Calculated properties

cubic WMgSrBaO6 in #216 (at 5 GPa) was studied in HSE06, where its theoretical VBM–CBM gap equals 4.40 eV.

Within HSE06, tetragonal ordered Ga0.8Al0.2As in #82 is found to have a theoretical VBM–CBM gap of 1.67 eV. In the lab, Ga0.8Al0.2As (alloy, F-43m) shows a band gap of 1.7 eV (film, host layers of quantum well solar cell).

trigonal AgAlS2 (silver aluminum sulfide) in #156 (+1.5% biaxial strain in the (0001) plane) was studied in HISS, where its theoretical VBM–CBM gap equals 3.43 eV. As measured, unstrained AgAlS2 (I-42d) has a band gap of 3.13 eV (single crystal, room-temperature gap).

rhombohedral ZnCs4Sb2 in #166 (on the lattice of Fr4ZnSb2) was studied in HSE06, where its theoretical VBM–CBM gap equals 1.28 eV.

rhombohedral ordered Ga0.8Al0.2As0.6Sb0.4 in #160 was studied in r2SCAN+D4, where its theoretical VBM–CBM gap equals 0.00 eV.

trigonal Al2GaBP4 in #156 (+1% biaxial strain in the (0001) plane) was studied in PBEsol, where its theoretical VBM–CBM gap equals 0.68 eV.

cubic Os2TiGe in #225 was studied in HISS (remark: doubtful), where its theoretical VBM–CBM gap equals 0.98 eV.

Within HISS, Sr2CdBi2 in Cmc21 is found to have a theoretical VBM–CBM gap of 0.68 eV.

Within HSE06, ZrNi2Cu in P4/mmm is found to have a theoretical VBM–CBM gap of 0.00 eV.

Within MS0, antifluorite magnesium germanide is found to have a theoretical VBM–CBM gap of 0.36 eV. Measurements on it find a band gap of 0.54 eV (polycrystal).

Within GW (G0W0 from r2SCAN), rhombohedral Cd3BeS2Se2 in #160 (+0.5% biaxial strain in the (10-10) plane) is found to have a theoretical VBM–CBM gap of 1.88 eV.

Within HSE06, rhombohedral TiZrHfN2 in #160 is found to have a theoretical VBM–CBM gap of 0.00 eV.

Cu2GeS4 in I-42m was studied in PBEsol+DMFT, where its theoretical VBM–CBM gap equals 0.00 eV.

Within HSE06+D3, orthorhombic SiH3Br (bromosilane) in #36 is found to have a theoretical VBM–CBM gap of 6.08 eV.

monoclinic MnCd2I5Cl in #8 (-3% uniaxial strain along [100]) was studied in r2SCAN+rVV10, where its theoretical VBM–CBM gap equals 2.14 eV.

Within evGW@r2SCAN, monoclinic ScHg2AgSe3S in #8 is found to have a theoretical VBM–CBM gap of 1.72 eV.